[HISS] F2 Np1 O2 (space group R-3m), uniaxially strained by +3% along [11-20]: computed band gap = 5.40 eV
[DD-r²SCANH] As1 N5 Sc6 (space group P31m), biaxially strained by +1% in the (0001) plane, cell otherwise fixed: computed band gap = 3.00 eV
[HSE] 1T-CrTe2, constrained to the NbTe2 lattice: computed band gap = 0.00 eV
[HSE] O7 Sr2 V2 (space group Cmcm), constrained to the Sr2Ta2O7 lattice: computed band gap = 2.41 eV [experimental value: unstrained O7 Sr2 V2 (P-1): band gap 2.97 eV (powder, UV-visible absorption edge)]
[OFR2] C6H10Se6 (space group C2), under 6 GPa: computed band gap = 0.71 eV
[HSE06+D3] C5H5I3Zr (space group P21/m), at 1.5 GPa: computed band gap = 3.16 eV
[HSE12] C2 Tc1 U1 (space group Pnma), +1.5% shear deformation between [001] and [100]: computed band gap = 0.00 eV
[r²SCAN] Bi2 Pd1 Pt1 Tm2 (space group P-4m2), constrained to the Tm2PdPtSb2 lattice: computed band gap = 0.00 eV
[TPSS] Ba3 Cd1 O4 (space group Cmmm), constrained to the Ba3SrO4 lattice: computed band gap = 1.37 eV
[DFT-LDA] CrMn3Ni2 (space group Amm2), +2.4% biaxial strain in the (001) plane: computed band gap = 0.00 eV
[GGA-PBEsol] bcc Sn: computed band gap = 0.00 eV [experimental value: Sn (α, Fd-3m): band gap 0.0 eV (300 K)]
[DFT-LDA] Ba1 Ca1 S4 Sr2 (space group Cmmm), biaxially strained by -3% in the (001) plane, cell otherwise fixed: computed band gap = 1.90 eV
[HSEsol] C1 Cl3 F3 Ge1 (space group C2/m): computed band gap = 6.34 eV
[DSH] alpha-PbO2-type SnO2, (100) in-plane biaxial strain of -1.5%: computed band gap = 4.15 eV [experimental value: SnO2 (Pbcn): band gap 3.74 eV (film, optical transmission)]
[r²SCAN] Al1 Ga1 Sc6 (space group P-6m2): computed band gap = 0.00 eV
[DFT-LDA] Ca1 Mg1 Si7 Sr1 (space group P-4m2), constrained to the SrCaMgGa7 lattice: computed band gap = 0.00 eV
[HSE] Mg1 Pb5 Se3 Te3 (space group P3m1), (11-20) in-plane biaxial strain of -3%: computed band gap = 0.63 eV
[HSE] Cu2Ga3Sn (space group Cmmm): computed band gap = 0.00 eV
[DD-r²SCANH] Al1 As1 O4 (space group C2221): computed band gap = 8.97 eV
[r²SCAN0] Li5 P1 Se1 (space group P4/mmm): computed band gap = 2.96 eV
[DD-RSH-CAM] BaSrMgS2I2 (space group Cmmm): computed band gap = 3.84 eV
[TASK] Al5 Ga3 N8 (space group C222), uniaxially strained by +1.5% along [100]: computed band gap = 3.89 eV
[HSE] Pt2 Si2 Ti1 Zr1 (space group P-4m2): computed band gap = 1.81 eV
[PBEsol+DMFT] Co1 Ta1 Te5 (space group Cmcm): computed band gap = 0.00 eV